Calculations on Ta2HfC3 (Immm) ((001) biaxial strain, ε = -1.5%) with LDA+SOC yield a DOS within ~0.2 eV of EF of 0.277 states/eV per atom. With AM05, we obtain for Sn2CGe (P3m1) (under uniaxial strain of +2% in the [0001] direction) a DOS within ~0.2 eV of EF of 0.229 states/eV per atom, a ⟨vF⟩ of 4.089 10⁵ m/s, an energy difference ΔE with respect to the unstrained lattice of 3.935 meV/atom and a uniaxial stress σ (positive in tension) of 2.752 GPa. Calculations on FeLiH4 (Cmmm) with r2SCAN+rVV10 yield a DOS within ~0.2 eV of EF of 0.104 states/eV per atom, a degree of spin polarisation around EF of -47.12 % and a highest spin moment of any atom of 2.012 μB. As measured, HfN (Fm-3m) has a shear modulus of 141 GPa (isotropic average), a Young's modulus of 420 GPa (ceramic, 298 K, stoichiometric, porosity unknown), a C11 of 679 GPa (rock salt) and a C12 of 119 GPa (295 K, neutron scattering). With GGA-PBEsol, we obtain for rock-salt HfN (Fm-3m) a DOS within ~0.2 eV of EF of 0.299 states/eV per atom, a ⟨vF⟩ of 11.08 10⁵ m/s, a G_Hill of 168.9 GPa, a modulus of elasticity (Hill average) of 425.2 GPa, an elastic constant C11 of 652.0 GPa and an elastic constant C12 of 114.7 GPa.